Computed values

HfMoN2 (P-6m2); WC; mean density of states in a window of roughly ±0.2 eV centred on EF: 0.610 states/eV per atom; ⟨vF⟩: 2.916 10⁵ m/s
diberyllium boride (Be2B) (Fm-3m), fixed Be2C cell; DFT (PBE); mean density of states in a window of roughly ±0.2 eV centred on EF: 0.223 states/eV per atom; ⟨vF⟩: 10.12 10⁵ m/s
θ-tantalum nitride (P-6m2); RPBE; mean density of states in a window of roughly ±0.2 eV centred on EF: 0.034 states/eV per atom
HgMgBi (P4/nmm); MS2 (remark: doubtful); mean density of states in a window of roughly ±0.2 eV centred on EF: 0.421 states/eV per atom
C54 TiSi2 (Fddd); PW91; mean density of states in a window of roughly ±0.2 eV centred on EF: 0.364 states/eV per atom
ordered Ta0.5Nb0.5B (P4/mmm); DFT (r2SCAN); mean density of states in a window of roughly ±0.2 eV centred on EF: 0.186 states/eV per atom; ⟨vF⟩: 5.498 10⁵ m/s
TiCuIrAl (F-43m); WC; mean density of states in a window of roughly ±0.2 eV centred on EF: 0.828 states/eV per atom; ⟨vF⟩: 2.760 10⁵ m/s
CsCl-type MgLa; DFT (PBEsol); mean density of states in a window of roughly ±0.2 eV centred on EF: 1.014 states/eV per atom; ⟨vF⟩: 3.728 10⁵ m/s; free-carrier plasma energy averaged over all directions: 3.831 eV; direction-averaged resistivity scaling figure of merit (ρ0λ): 14.30 10⁻¹⁶ Ω m²
molybdenum monoboride (MoB) (I4_1/amd); DFT (PBE); mean density of states in a window of roughly ±0.2 eV centred on EF: 0.345 states/eV per atom
PtNiSi4 (R-3m), fixed CoNiSi4 cell; LAK; mean density of states in a window of roughly ±0.2 eV centred on EF: 0.262 states/eV per atom
WGeSi (I4mm); PBE+rVV10L; mean density of states in a window of roughly ±0.2 eV centred on EF: 0.163 states/eV per atom; ⟨vF⟩: 4.863 10⁵ m/s; free-carrier plasma energy averaged over all directions: 2.718 eV; intraband plasma energy for polarisation parallel to the basal plane: 2.531 eV; intraband plasma energy for polarisation parallel to the c axis: 3.059 eV; direction-averaged resistivity scaling figure of merit (ρ0λ): 44.64 10⁻¹⁶ Ω m²
titanium aluminide (TiAl) (P2/m); WC; mean density of states in a window of roughly ±0.2 eV centred on EF: 0.714 states/eV per atom
Sc2PC2 (I4/mmm), fixed Sc2BC2 cell; DFT (PBEsol); mean density of states in a window of roughly ±0.2 eV centred on EF: 0.306 states/eV per atom; free-carrier plasma energy averaged over all directions: 5.285 eV; intraband plasma energy for polarisation parallel to the basal plane: 4.112 eV; intraband plasma energy for polarisation parallel to the c axis: 7.070 eV; direction-averaged resistivity scaling figure of merit (ρ0λ): 12.19 10⁻¹⁶ Ω m²; ρλ perpendicular to the c-axis: 17.04 10⁻¹⁶ Ω m²
BaZn (Pm-3m), fixed BaCd cell; DFT (LDA); mean density of states in a window of roughly ±0.2 eV centred on EF: 0.777 states/eV per atom; ⟨vF⟩: 5.910 10⁵ m/s
fcc palladium, at a pressure of 4 GPa; PBEsol+SOC; mean density of states in a window of roughly ±0.2 eV centred on EF: 2.015 states/eV per atom; ⟨vF⟩: 2.990 10⁵ m/s
half-Heusler NbCoSb; DFT (PBEsol); mean density of states in a window of roughly ±0.2 eV centred on EF: 1.533 states/eV per atom; ⟨vF⟩: 2.082 10⁵ m/s; isotropic shear modulus μ (Hill approximation): 66.33 GPa; Young's modulus (Voigt–Reuss–Hill average): 176.6 GPa; C11: 293.3 GPa; C12: 115.2 GPa
lead (Pb) (I4_1/amd); DFT (PBEsol); mean density of states in a window of roughly ±0.2 eV centred on EF: 0.599 states/eV per atom
indium (In) (I4/mmm); DFT (PBE); mean density of states in a window of roughly ±0.2 eV centred on EF: 0.470 states/eV per atom; ⟨vF⟩: 14.32 10⁵ m/s; free-carrier plasma energy averaged over all directions: 10.03 eV; intraband plasma energy for polarisation parallel to the basal plane: 10.11 eV; intraband plasma energy for polarisation parallel to the c axis: 9.858 eV; direction-averaged resistivity scaling figure of merit (ρ0λ): 7.548 10⁻¹⁶ Ω m²; vs lab value: plasma energy 10.9 eV (unrestricted Drude plus two-Lorentz fit)
RhMg (Pm-3m), fixed RhAl cell; rev-vdW-DF2 (remark: doubtful); mean density of states in a window of roughly ±0.2 eV centred on EF: 0.512 states/eV per atom; ⟨vF⟩: 6.937 10⁵ m/s
Ti2AlN MAX phase, (0001) biaxial strain, ε = -2.4%; DFT (PBE); mean density of states in a window of roughly ±0.2 eV centred on EF: 0.440 states/eV per atom
KCuP (P6_3/mmc); PBEsol+D3; mean density of states in a window of roughly ±0.2 eV centred on EF: 0.630 states/eV per atom
NiAs-type PtSn (P63/mmc); PBEsol+SOC; mean density of states in a window of roughly ±0.2 eV centred on EF: 0.373 states/eV per atom; ⟨vF⟩: 9.414 10⁵ m/s
HfTiC (R3m); DFT (PBE); mean density of states in a window of roughly ±0.2 eV centred on EF: 0.584 states/eV per atom; ⟨vF⟩: 3.238 10⁵ m/s
L12 TiPd3; DFT (LDA) (remark: doubtful); mean density of states in a window of roughly ±0.2 eV centred on EF: 0.315 states/eV per atom
rock-salt scandium arsenide (Fm-3m), (001) biaxial strain, ε = +2%; DFT (PBEsol); mean density of states in a window of roughly ±0.2 eV centred on EF: 0.139 states/eV per atom; free-carrier plasma energy averaged over all directions: 2.970 eV; intraband plasma energy for polarisation parallel to the basal plane: 2.916 eV; intraband plasma energy for polarisation parallel to the c axis: 3.075 eV; direction-averaged resistivity scaling figure of merit (ρ0λ): 40.32 10⁻¹⁶ Ω m²; ρλ perpendicular to the c-axis: 41.60 10⁻¹⁶ Ω m²
fluorite-type PtGa2 (Fm-3m), +2% biaxial strain in the (110) plane; DFT (PBE); mean density of states in a window of roughly ±0.2 eV centred on EF: 0.435 states/eV per atom; ⟨vF⟩: 9.286 10⁵ m/s; average in-plane stress (σxx + σyy)/2 (tensile > 0): 0.880 GPa
tungsten phosphide (WP) (P-6m2); revTPSS; mean density of states in a window of roughly ±0.2 eV centred on EF: 0.374 states/eV per atom; ⟨vF⟩: 6.958 10⁵ m/s
WTaAl2 (P4/mmm); DFT (PBEsol); mean density of states in a window of roughly ±0.2 eV centred on EF: 0.607 states/eV per atom; ⟨vF⟩: 4.809 10⁵ m/s; free-carrier plasma energy averaged over all directions: 6.390 eV; intraband plasma energy for polarisation parallel to the basal plane: 6.423 eV; intraband plasma energy for polarisation parallel to the c axis: 6.322 eV; direction-averaged resistivity scaling figure of merit (ρ0λ): 8.238 10⁻¹⁶ Ω m²
B2 ScRu (Pm-3m), (001) biaxial strain, ε = -0.5%; DFT (PBEsol); mean density of states in a window of roughly ±0.2 eV centred on EF: 0.887 states/eV per atom; ⟨vF⟩: 5.351 10⁵ m/s; free-carrier plasma energy averaged over all directions: 7.545 eV; intraband plasma energy for polarisation parallel to the basal plane: 7.546 eV; intraband plasma energy for polarisation parallel to the c axis: 7.545 eV; direction-averaged resistivity scaling figure of merit (ρ0λ): 6.299 10⁻¹⁶ Ω m²
YGa2 (P6/mmm), -0.75% biaxial strain in the (11-20) plane; DFT (PBEsol) (remark: doubtful: the average over energy may be far from the value at the Fermi level itself, and can even change the other way); mean density of states in a window of roughly ±0.2 eV centred on EF: 0.417 states/eV per atom
delta′-dititanium nitride; DFT (PBEsol); mean density of states in a window of roughly ±0.2 eV centred on EF: 0.411 states/eV per atom; free-carrier plasma energy averaged over all directions: 3.046 eV; intraband plasma energy for polarisation parallel to the basal plane: 3.204 eV; intraband plasma energy for polarisation parallel to the c axis: 2.702 eV; direction-averaged resistivity scaling figure of merit (ρ0λ): 18.16 10⁻¹⁶ Ω m²; ρλ perpendicular to the c-axis: 15.94 10⁻¹⁶ Ω m²
VWCO (R3m); LAK; mean density of states in a window of roughly ±0.2 eV centred on EF: 0.497 states/eV per atom; ⟨vF⟩: 3.985 10⁵ m/s